K2Cd(SeCN)4·2H2O (C2/c): theory against experiment

Volume. Calculations give 18.07 Å³/atom with r2SCAN+rVV10. In the lab it is 18.75 Å³/atom (170 K, diffraction).